DFT results

LDA predicts that TiYSc2O6 (space group R32) (remark: doubtful: it includes the strain energy of another functional's geometry) has a formation energy from the elements of -3.48 eV per atom. PBE predicts that Li₂VSe₂ (space group P4̄m2, #115) (P4̄m2 chemical order, 33% hetero-pairs) (remark: doubtful: it includes the strain energy of another functional's geometry) has a total energy minus that of the P4̄m2 configuration in which 67% of pairs are unlike of 47.09 meV per atom. When Na0.5Bi0.5TiO3 (alloy, rhombohedral perovskite, R3c) at ambient pressure is measured, the density is 6.01 g/cm³ (ceramic, X-ray density, powder XRD Rietveld). LDA predicts that NaBiTi₂O₆ (space group P4mm, #99) (under 8 GPa pressure) has a unit-cell edge length a of 5.329 Å, a c of 3.890 Å, a crystal density of 6.368 g/cc, an average nearest-neighbor distance of 1.948 Å, a shortest O–X distance (X in the first shell) of 1.775 Å and a largest O–ligand distance in the first coordination shell of 1.906 Å. Experimentally, ZnSnO3 (phase not stated) has a band gap of 3.5 eV (1e+20 carriers per cm³). PBE gives ZnSnO₃ (space group C2/m, #12) (uniaxial strain ε = +1.5% along [001]) a theoretical band-gap energy of 0.66 eV. LDA predicts that Ca3SnI8 (space group P3m1) has a formation energy from the elements of -1.82 eV per atom. PBEsol gives LiRuN (space group P6₃mc, #186) a directionally averaged hole effective mass (harmonic mean) of 0.533 m0, a VRH shear modulus G of 34.66 GPa, an aggregate Young's modulus Y (VRH) of 93.84 GPa, an elastic stiffness coefficient c11 of 280.2 GPa and an elastic stiffness coefficient c12 of 211.2 GPa. r²SCAN gives GeSc2Te4 (space group I-4m2) (remark: doubtful) a directionally averaged hole effective mass (harmonic mean) of 0.424 m0. Experimentally, unstrained MgGeO3 (C2/c) has a volume of 10.88 Å³/atom (293 K, diffraction). PBEsol predicts that perovskite MgGeO₃ (space group Pnma, #62) ((001) plane strained biaxially by +0.5%) has an atomic volume of 9.3 Å^3/atom. WC predicts that Ca₃SiTe (space group P6̄m2, #187) has a theoretical band-gap energy of 0.00 eV. PBE gives ordered Sn₀.₅Si₀.₅O₂ (space group Cc, #9) (+1.8% shear deformation between [010] and [001]) an energy relative to the unstrained structure of 0.327 meV per atom and a τ of 0.258 GPa. Measurements on unstrained AlCl3 (C2/m) find a volume of 22.09 Å³/atom (diffraction). r2SCAN+D3(BJ)-ATM gives AlCl₃ (space group C2/m, #12) ((001) plane strained biaxially by +2.4%) an atomic volume of 23.3 Å^3/atom. MACE-MPA-0+D3(BJ) (machine-learned potential) predicts that ordered CuIn₀.₅Ga₀.₅O₂ (space group P3̄m1, #164) ((0001) plane strained biaxially by +2.4%) has an energy relative to the unstrained structure of 9.603 meV per atom and an average in-plane normal stress (+ tensile, − compressive) of 4.964 GPa. PBE predicts that MgLiSn (space group F4̄3m, #216) has a formation energy from the elements of -0.11 eV per atom. As measured, BAs (F-43m) has a volume of 13.63 Å³/atom (diffraction). LDA gives BAs (space group P63/mmc) an atomic volume of 17.6 Å^3/atom. LAK predicts that GaNbO₄ (space group P2₁/c, #14) (at the lattice parameters of AlNbO₄) has a theoretical Eg^dir of 2.725 eV. PET-OMAD-S (machine-learned potential) predicts that ordered TiPtSi₀.₅Ge₀.₅ (space group P4̄m2, #115) (uniaxial strain ε = -1.2% along [100]) has an atomic volume of 16.9 Å^3/atom. In the lab, Ca3Mn2O7 (Cmc21) shows a volume of 11.10 Å³/atom (298 K, diffraction). PBEsol gives Ca₃Mn₂O₇ (space group Cmc2₁, #36) an atomic volume of 11.0 Å^3/atom. PBEsol gives PbSiP2 (space group P3m1) an atomic volume of 26.1 Å^3/atom. SevenNet-l3i5+D3(BJ) (machine-learned potential) gives LiBiO₂ (space group R3̄m, #166) (remark: without LO-TO splitting) a highest-frequency Γ mode without LO–TO splitting of 457 cm⁻¹. LAK gives ordered W₀.₇₅Mo₀.₂₅S₀.₅Te₁.₅ (space group Pm, #6) (remark: doubtful: it includes the strain energy of another functional's geometry) a formation energy from the elements of -0.25 eV per atom. MS2 predicts that YAlN₂ (space group P3m1, #156) has a directionally averaged hole effective mass (harmonic mean) of 1.951 m0. LDA gives Mg₂ZnCl₆ (space group C2/m, #12) ((001) plane strained biaxially by -1%) a theoretical band-gap energy of 4.49 eV. PBEsol predicts that PtNi2GaAl2 (space group Cmmm) has an electronic density of states at the Fermi level N(EF) of 0.378 states/eV per atom. PBE+D3(BJ) gives HfTiS4 (space group P2/m) a formation energy from the elements of -1.53 eV per atom. r²SCAN predicts that Hf3CN2 (space group C2/m) has an atomic volume of 11.8 Å^3/atom. PBE gives ZrReSe₄ (space group P6̄m2, #187) (remark: doubtful: it includes the strain energy of another functional's geometry) a formation energy from the elements of -0.62 eV per atom. SevenNet-0 (machine-learned potential) gives HfWN₂ (space group P6̄m2, #187) ((0001) plane strained biaxially by +1.2%) an energy relative to the unstrained structure of 3.591 meV per atom and an average in-plane normal stress (+ tensile, − compressive) of 4.127 GPa. MACE-MPA-0 (machine-learned potential) predicts that GaTaO4 (space group I41/amd) (remark: without LO-TO splitting) has a highest-frequency Γ mode without LO–TO splitting of 904 cm⁻¹. PET-OMat-S (machine-learned potential) predicts that YSc3GaN5 (space group R3m) (on the lattice of YSc3InN5) (remark: without LO-TO splitting) has a highest-frequency Γ mode without LO–TO splitting of 595 cm⁻¹. WC predicts that ZrNbN2 (space group P4/mmm) has a formation energy from the elements of -1.55 eV per atom. Experiment gives Na2SO4 (Fddd) a refractive index of 1.477 (thenardite, at 589 nm). PBEsol gives thenardite (Na₂SO₄) (space group Fddd, #70) a minimum optical phonon frequency ω_min at the Γ point (imaginary modes negative) of 78.64 cm⁻¹, an orientationally averaged electronic relative permittivity εr,∞ of 2.270 and a n_avg (long-wavelength limit, mean over directions) of 1.507. PBE predicts that HfZrPdAl (space group F4̄3m, #216) has a formation energy from the elements of -0.19 eV per atom.